{"compound": "Ta4Nb", "space_group": "I4/m", "method": "DFT (r2SCAN)", "lattice parameter a [Å]": 7.387, "cell parameter along the c axis [Å]": 3.307}
{"compound": "CdZnSeTe", "space_group": "R3m, no. 160", "system": "P-on-Se substitution, doped with 25% phosphorus", "method": "DFT (r2SCAN)", "lattice parameter a [Å]": 4.196, "cell parameter along the c axis [Å]": 21.91, "average distance from the dopant site to its 4 nearest neighbors [Å]": 2.370, "ΔV_atom/V_atom [%]": -3.193}
{"compound": "Ta₂Nb₂CrC₅", "space_group": "R3̄m, no. 166", "system": "Hf-on-Ta substitution, site fraction 1/8", "method": "DFT (r2SCAN)", "lattice parameter a [Å]": 3.157, "cell parameter along the c axis [Å]": 37.76, "average distance from the dopant site to its 6 nearest neighbors [Å]": 2.253, "ΔV_atom/V_atom [%]": 0.587}
{"compound": "UCoAs₂", "space_group": "P4/nmm, no. 129", "method": "DFT (PBEsol)", "lattice parameter a [Å]": 3.913, "cell parameter along the c axis [Å]": 8.809, "crystal density [g/cc]": 11.00, "mean nearest-neighbor separation [Å]": 2.605, "min. internuclear distance [Å]": 2.380, "experiment": "a = 3.962, c = 9.149 Å (diffraction)"}
{"compound": "Zr2Ni2GeSb", "space_group": "Fdd2", "system": "Hf substituting for Zr, 1 in 8", "method": "DFT (r2SCAN)", "lattice parameter a [Å]": 8.470, "b-axis length [Å]": 8.477, "cell parameter along the c axis [Å]": 11.94, "average distance from the dopant site to its 10 nearest neighbors [Å]": 2.820, "ΔV_atom/V_atom [%]": -0.233}
{"compound": "Ba2Sc2Sb2P", "space_group": "I4/mmm", "method": "DFT (r2SCAN)", "lattice parameter a [Å]": 4.981, "cell parameter along the c axis [Å]": 17.73}
{"compound": "MgCd₅Te₆", "space_group": "P2, no. 3", "system": "P-on-Te substitution (next to 4 Cd), site fraction 1/12", "method": "DFT (r2SCAN)", "lattice parameter a [Å]": 6.487, "b-axis length [Å]": 6.488, "cell parameter along the c axis [Å]": 10.23, "average distance from the dopant site to its 4 nearest neighbors [Å]": 2.519, "ΔV_atom/V_atom [%]": -2.862}
{"compound": "Ti₃MnRh₂", "space_group": "P4/mmm, no. 123", "system": "W-on-Ti substitution (14-fold site), site fraction 1/12", "method": "DFT (r2SCAN)", "lattice parameter a [Å]": 3.053, "cell parameter along the c axis [Å]": 9.098, "average distance from the dopant site to its 14 nearest neighbors [Å]": 2.807, "ΔV_atom/V_atom [%]": 0.226}
{"compound": "Sn₂Se₃", "space_group": "R3̄m, no. 166", "method": "r2SCAN+D3(BJ)", "lattice parameter a [Å]": 3.988, "cell parameter along the c axis [Å]": 28.29}
{"compound": "Ti₂GaC MAX phase", "space_group": "P6₃/mmc, no. 194", "system": "Mg-on-Ti substitution, site fraction 1/16", "method": "DFT (r2SCAN)", "lattice parameter a [Å]": 3.074, "cell parameter along the c axis [Å]": 13.41, "average distance from the dopant site to its 3 nearest neighbors [Å]": 2.255, "ΔV_atom/V_atom [%]": 0.772}
{"compound": "Mo₉NiSi₆", "space_group": "C2, no. 5", "method": "DFT (r2SCAN)", "lattice parameter a [Å]": 10.72, "b-axis length [Å]": 9.540, "cell parameter along the c axis [Å]": 4.898}
{"compound": "BaRhPd₂Ga₄", "space_group": "R3̄m, no. 166", "method": "DFT (r2SCAN)", "lattice parameter a [Å]": 4.263, "cell parameter along the c axis [Å]": 29.48}
{"compound": "Nb₂MoRu", "space_group": "Fm3̄m, no. 225", "system": "W-on-Mo substitution, site fraction 1/8", "method": "DFT (r2SCAN)", "lattice parameter a [Å]": 6.376, "average distance from the dopant site to its 8 nearest neighbors [Å]": 2.765, "ΔV_atom/V_atom [%]": 0.081}
{"compound": "AgSn₄", "space_group": "C2/m, no. 12", "method": "DFT (r2SCAN)", "lattice parameter a [Å]": 9.144, "b-axis length [Å]": 9.144, "cell parameter along the c axis [Å]": 6.186}
{"compound": "MgAg₁₂Sn₃", "space_group": "P4/mmm, no. 123", "method": "DFT (r2SCAN)", "lattice parameter a [Å]": 4.170, "cell parameter along the c axis [Å]": 17.04}
{"compound": "NaHgPbSb", "space_group": "F4̄3m, no. 216", "system": "Bi-on-Pb substitution, doped with 6.25% bismuth", "method": "DFT (r2SCAN)", "lattice parameter a [Å]": 7.691, "average distance from the dopant site to its 8 nearest neighbors [Å]": 3.306, "ΔV_atom/V_atom [%]": -0.194}
{"compound": "La₄LuScO₉", "space_group": "Cm, no. 8", "system": "S-on-O substitution (site 7 of 9), site fraction 1/18", "method": "DFT (PBEsol)", "lattice parameter a [Å]": 19.03, "b-axis length [Å]": 4.007, "cell parameter along the c axis [Å]": 6.288, "average distance from the dopant site to its 3 nearest neighbors [Å]": 2.509, "ΔV_atom/V_atom [%]": 1.938}
{"compound": "K₂AuBi", "space_group": "Cmcm, no. 63", "system": "Ge-on-Bi substitution, site fraction 1/8", "method": "hybrid DFT (HSE06)", "lattice parameter a [Å]": 10.64, "b-axis length [Å]": 8.001, "cell parameter along the c axis [Å]": 6.728, "average distance from the dopant site to its 2 nearest neighbors [Å]": 2.492, "ΔV_atom/V_atom [%]": -1.225}
{"compound": "Bi₂OS₂", "space_group": "P4/nmm, no. 129", "method": "HSE06+D3", "lattice parameter a [Å]": 3.927, "cell parameter along the c axis [Å]": 13.97, "experiment": "a = 3.961, c = 13.802 Å (tetragonal layered, CeOBiS2 type, 300 K, synchrotron powder XRD)"}
{"compound": "Cs₄CrTe₄", "space_group": "I4̄2m, no. 121", "method": "DFT (r2SCAN)", "lattice parameter a [Å]": 7.650, "cell parameter along the c axis [Å]": 15.18, "crystal density [g/cc]": 4.090, "mean nearest-neighbor separation [Å]": 3.140, "min. internuclear distance [Å]": 2.563}
{"compound": "perovskite ScCrO₃", "method": "hybrid DFT (HSE06)", "remark": "not the ground state", "lattice parameter a [Å]": 5.337, "b-axis length [Å]": 7.407, "cell parameter along the c axis [Å]": 5.020, "crystal density [g/cc]": 4.851, "mean nearest-neighbor separation [Å]": 1.985, "min. internuclear distance [Å]": 1.951, "experiment": "a = 5.361, b = 7.385, c = 5.03 Å (1.5 K, neutron powder diffraction, on the paper's own axes)"}
{"compound": "FePt₃Ni₁₂", "space_group": "Fmmm, no. 69", "system": "Mn-on-Ni substitution (next to 8 Ni and 4 Pt), site fraction 1/24", "method": "DFT (r2SCAN)", "lattice parameter a [Å]": 7.236, "b-axis length [Å]": 7.238, "cell parameter along the c axis [Å]": 14.38, "average distance from the dopant site to its 12 nearest neighbors [Å]": 2.596, "ΔV_atom/V_atom [%]": 0.836}
{"compound": "beta-SiC", "system": "vanadium-on-Si substitution, doped with 12.5% vanadium", "method": "DFT (r2SCAN)", "lattice parameter a [Å]": 4.388, "average distance from the dopant site to its 4 nearest neighbors [Å]": 1.954, "ΔV_atom/V_atom [%]": 2.198}
{"compound": "MgCd₂Hg₄Te₇", "space_group": "Cm, no. 8", "system": "Sb-on-Te substitution (next to 3 Cd and 1 Hg), site fraction 1/21", "method": "DFT (r2SCAN)", "lattice parameter a [Å]": 20.19, "b-axis length [Å]": 4.625, "cell parameter along the c axis [Å]": 11.34, "average distance from the dopant site to its 4 nearest neighbors [Å]": 2.746, "ΔV_atom/V_atom [%]": -0.260}
{"compound": "PtAg₃Cu₄", "space_group": "Pmm2, no. 25", "system": "Pd-on-Cu substitution (site 1 of 4), doped with 12.5% palladium", "method": "DFT (r2SCAN)", "lattice parameter a [Å]": 3.886, "b-axis length [Å]": 3.897, "cell parameter along the c axis [Å]": 7.629, "average distance from the dopant site to its 12 nearest neighbors [Å]": 2.718, "ΔV_atom/V_atom [%]": 1.779}
{"compound": "CsMgBr₃", "space_group": "P6₃/mmc, no. 194", "method": "DFT (r2SCAN)", "lattice parameter a [Å]": 7.675, "cell parameter along the c axis [Å]": 6.522}
{"compound": "beta-NaFeO2-type MgSiN₂", "method": "DFT (r2SCAN)", "lattice parameter a [Å]": 5.272, "b-axis length [Å]": 6.453, "cell parameter along the c axis [Å]": 4.985, "experiment": "a = 5.271, b = 6.469, c = 4.984 Å (10 K, time-of-flight neutron powder diffraction, on the paper's own axes)"}
{"compound": "K₂Ag₂ZrTe₄", "space_group": "C222, no. 21", "system": "La-on-Zr substitution, site fraction 1/4", "method": "DFT (r2SCAN)", "lattice parameter a [Å]": 6.535, "b-axis length [Å]": 14.60, "cell parameter along the c axis [Å]": 6.544, "average distance from the dopant site to its 4 nearest neighbors [Å]": 3.037, "ΔV_atom/V_atom [%]": 1.300}
{"compound": "Ti₃Si₂", "space_group": "P4/mbm, no. 127", "method": "DFT (r2SCAN)", "lattice parameter a [Å]": 6.672, "cell parameter along the c axis [Å]": 3.398}
{"compound": "Ca2TiPt3Si4", "space_group": "P-4m2", "method": "DFT (r2SCAN)", "lattice parameter a [Å]": 4.110, "cell parameter along the c axis [Å]": 10.50}
{"compound": "SrNiSi", "space_group": "P213", "method": "DFT (r2SCAN)", "lattice parameter a [Å]": 6.287, "crystal density [g/cc]": 4.661, "mean nearest-neighbor separation [Å]": 2.475, "min. internuclear distance [Å]": 2.255}
{"compound": "TiV₅Sn₂", "space_group": "P4̄m2, no. 115", "method": "DFT (r2SCAN)", "lattice parameter a [Å]": 5.019, "cell parameter along the c axis [Å]": 4.907}